Computed values

Within HSE, SnPb2S2Te (P3m1) (remark: doubtful: it includes the strain energy of another functional's geometry) is found to have an energy of formation of -0.43 eV/atom.
Sr2Pd2TeSeO12 (C2) was studied in r2SCAN+rVV10, where its energy of formation equals -1.46 eV/atom.
Within MS1, TiNb2Mn3 (P4/mmm) (+3.6% uniaxial strain along [001]) is found to have a density of states within about 0.2 eV of the Fermi level of 0.514 states/eV per atom and a largest spin moment on one atom of 0.001 μB.
Within r2SCAN-L, ScPt2Hg (P4/mmm) is found to have an energy of formation of -0.65 eV/atom.
cubic rubidium cadmium chloride (Pm-3m) was studied in DFT-LDA (remark: doubtful: it includes the strain energy of another functional's geometry), where its energy of formation equals -1.61 eV/atom. As measured, RbCdCl3 (Pnma) has a formation enthalpy of -856.3 kJ/mol (by solution calorimetry).
Within DD-RSH-CAM, MnBa2B2O6 (C2/m) (spins ferromagnetic) is found to have a largest spin moment on one atom of 4.687 μB.
AuC6F5 (Cmcm) was studied in rSCAN, where its mean electron mass equals 0.92 m_e.
GaIn2BP4 (P1) was studied in r²SCAN, where its energy relative to the Pmm2 order equals -13.29 meV/atom.
Lu3Co2Zn (P4/mmm) was studied in PBEsol+SOC, where its net moment equals 0.09 μB/atom.
Au3InSnBi (R3) was studied in r²SCAN, where its lattice constant a equals 6.584 Å, its lattice constant c equals 11.21 Å, its density equals 12.24 g/cm³ and its mean distance to the nearest neighbour equals 2.868 Å.
Within MS-PBEl, Ga2Te2ClBr (Cm) (on the lattice of Al2Te2ClBr) is found to have a hole mass (harmonic mean over directions) of 0.420 m_e.
Within r²SCAN, Mn2Co2Ni3 (Cmmm) (remark: not the ground state) is found to have a net moment of 1.81 μB/atom.